DFT results

Compound; Symmetry; Case; Method; Remark; Result; expt.
O4 Pd1 Se1; C2/c; -; PBEsol; -; "lattice parameter along the a axis 7.814 angstrom; b-axis length 6.409 angstrom; lattice constant c 7.666 angstrom; crystallographic density D_x 4.366 g/cm^3; average nearest-neighbor distance ⟨d_NN⟩ 1.742 angstrom; interaxial angle β in the conventional cell 98.80 deg"; a = 8.171, b = 5.286, c = 8.115 Å (single crystal, single-crystal X-ray diffraction, on the paper's own axes)
PtNi3Al4; Pm; +1% uniaxial strain along [010]; SevenNet-0 (machine-learned potential); -; average volume per atom 12.9 Å^3/atom; -
Cl3 Cs1 Sr1; P1; constrained to the CsSrBr₃ lattice; revPBE+D3(BJ); doubtful; hole conductivity effective mass (directional harmonic mean) 3.324 m₀; -
Ag1 Co1 Cu1; Imm2; under 3 GPa pressure; PBEsol; -; "electronic DOS in a window of about ±0.2 eV centered on the Fermi energy 1.358 states/eV per atom; Fermi velocity averaged over the Fermi surface 2.273 10⁵ m/s; degree of spin polarisation around E_F -76.00 %; largest local magnetic moment (spin contribution) 1.553 μB"; -
Ca3 F8 Pb1; P4/mmm; shear strain of +3.6% between the [110] and [001] directions; r2SCAN; -; CBM effective mass 1.29 m₀; -
Co3Ni3P2As4; Cm; -0.8% biaxial strain in the (010) plane; r2SCAN; -; electronic DOS in a window of about ±0.4 eV centered on the Fermi energy 0.416 states/eV per atom; -
Ga1 In1 Te3; C2/m; -; PBEsol; -; "crystallographic density D_x 6.165 g/cm^3; average nearest-neighbor distance ⟨d_NN⟩ 2.779 angstrom; lattice parameter along the a axis 18.06 angstrom; b-axis length 4.301 angstrom; lattice constant c 8.110 angstrom; interaxial angle β in the conventional cell 104.0 deg"; -
CdZnS2; R3m; -; PBE; without LO-TO splitting; highest optical phonon frequency at Γ 310 1/cm; -